First-principles data

At the HSE12s level, cubic RuPtPdCu (space group F-43m, No. 216) shows a calculated energy gap of 0.0 eV.
According to mBEEF, trigonal Ta4MoSi3C8 (space group P3m1, No. 156) has a calculated energy gap of 0.0 eV.
At the DFT-PBEsol level, rhombohedral FeCo (space group R-3m, No. 166) shows a volume per atom of 11 A^3/atom. As measured, FeCo (Pm-3m) has a volume of 11.66 Å³/atom (diffraction).
At the DFT-PBEsol level, triclinic Pd8Ni3Pt (space group P1, No. 1) (-0.8% uniaxial deformation along [100]) shows a magnetic moment per atom of 0.5 μB per atom.
According to SevenNet-0 (machine-learned potential), cubic Cr4GaTe4Se4 (space group F-43m, No. 216) has a longitudinal sound velocity vl (polycrystalline) of 3.194 km s⁻¹, a polycrystalline shear wave velocity of 1.551 km s⁻¹ and a Debye temperature ΘD from the average sound velocity of 174.5 K.
According to rev-vdW-DF2, triclinic C4H6O2S2 (space group P-1, No. 2) (P = 6 GPa) has a calculated energy gap of 2.3 eV.
According to CHGNet 0.3.0 (machine-learned potential), rhombohedral NiGaSn2O6 (space group R3, No. 146) has a volume per atom of 12 A^3/atom.
At the PET-MAD-S 1.6+D3(BJ) (machine-learned potential) level, monoclinic C4HN5 (space group P2_1/c, No. 14) shows a volume per atom of 13 A^3/atom. As measured, C4HN5 (P21/c) has a volume of 12.72 Å³/atom (200 K, diffraction).